MACE-MPA-0 (machine-learned potential) predicts that HfZr2CrN4 (C2) has a volume per atom of 11.3 Å^3/atom.

LDA gives Sr3WO6 (Fm-3m) (at 3 GPa) a volume per atom of 14.4 Å^3/atom.

PET-MAD-S 1.6 (machine-learned potential) gives HfZr2Pd4As4 (Pm) a volume per atom of 18.2 Å^3/atom.

PET-OMat-S (machine-learned potential) predicts that tetragonal CaTeSe2 (P4mm) has a volume per atom of 28.0 Å^3/atom.

PET-MAD-S 1.6 (machine-learned potential) predicts that monoclinic Ga3AlN3Sb (Pm) has a volume per atom of 15.7 Å^3/atom.

PBEsol predicts that tetragonal PrNiSi (P4/nmm) has a volume per atom of 17.9 Å^3/atom.

Experimentally, Ca2RuO4 (Pbca) has a volume of 12.69 Å³/atom (diffraction). PBEsol gives orthorhombic Ca2RuO4 (Cmce) (remark: doubtful) a volume per atom of 12.2 Å^3/atom.

PBEsol predicts that monoclinic Ta2NbW2Mo4 (C2/m) has a volume per atom of 16.0 Å^3/atom.